First-principles data

orthorhombic Co5B2 [Cmmm]; DFT-r2SCAN (remark: doubtful: it relaxed to a cell whose proportions differ from the given one's by over 8%); net magnetic moment μ: 1.1 μB/atom
hexagonal ordered GaTe0.5Se0.5 [P63mc]; rev-vdW-DF2; lowest optical-branch frequency at the BZ center (negative for an imaginary mode): 20.88 cm-1
tetragonal Co4AgRu5 [P4/mmm], +1% uniaxial strain along [100]; DFT-HSE06 (remark: doubtful); net magnetic moment μ: 1.7 μB/atom
SnGe [F-43m]; PET-OMAD-S (machine-learned potential); transverse acoustic velocity vT in polycrystalline form: 2.134 km/s; Debye temperature ΘD from the average sound velocity: 231.7 K
cubic VFeCoGa [F-43m], +1.6% uniaxial strain along [001], other dimensions held; DFT-PBEsol; average nearest-neighbor distance: 2.466 angstrom; shortest V–X distance (X in the first shell): 2.466 angstrom; maximum distance from V to its first-shell neighbors: 2.466 angstrom
monoclinic ordered La4ScSbSe0.5S1.5 [C2/m]; DFT-r2SCAN; calculated bandgap energy: 0.0 eV
cubic IrRu7 [Fm-3m]; DFT-r2SCAN; formation energy per atom: 0.1 eV atom⁻¹
hexagonal zinc sulphide [P63mc], at 5 GPa; PET-MAD-S 1.6+D3(BJ) (machine-learned potential); average volume per atom: 18 Å3/atom; vs lab value: ZnS (16-layer polytype, P63mc) at ambient pressure: volume = 19.78 Å³/atom (diffraction)
orthorhombic NbW2Ge2Si4 [Fmm2]; vdW-DF3-opt1; average volume per atom: 14 Å3/atom
M-gadolinium niobate, +2% biaxial strain in the (001) plane; DFT-HSE06; net magnetic moment μ: 1.2 μB/atom
monoclinic CrRu2 [C2/m], -1.2% biaxial strain in the (001) plane; PET-OMat-S (machine-learned potential); E_strained − E_unstrained: 5.884 meV atom⁻¹; ⟨σ∥⟩ (tension positive): -6.109 GPa
In2Al2SeS3 [C2/m], C2/m order with 40% unlike pairs; DFT-r2SCAN; ρ_calc: 3.575 g/cm^3; average nearest-neighbor distance: 2.393 angstrom; lattice parameter along the a axis: 10.77 angstrom; b: 5.816 angstrom; lattice parameter c: 13.64 angstrom; angle between the a and c axes of the conventional cell: 93.92 °
orthorhombic Lu3NbO7 [Cmcm], on the lattice of La3NbO7; DD-RSH-CAM+SOC; calculated smallest direct gap: 5.474 eV; vs lab value: unstrained Lu3NbO7 (alloy, Fm-3m): band gap = 3.8 eV (absorption edge in optical transmission)
ZrTiSe4 [P2/m], -1% uniaxial strain along [010]; vdW-DF3-opt2; average volume per atom: 23 Å3/atom; vs lab value: unstrained ZrTiSe4 (P2/m): volume = 23.13 Å³/atom (diffraction)
monoclinic ordered Ba2AlGeAs0.5P0.5 [Pm]; DFT-PBEsol; average volume per atom: 32 Å3/atom
triclinic InGaAlSb3 [P1], Cm order; DFT-PBEsol (remark: doubtful: the cells may differ in a second way, such as a distortion that only some of them made, so their differences needn't come from the stated change); density of states within about 0.4 eV of the Fermi energy: 0.466 states/eV per atom; configurational energy (I4mm ordering taken as zero): 0.743 meV atom⁻¹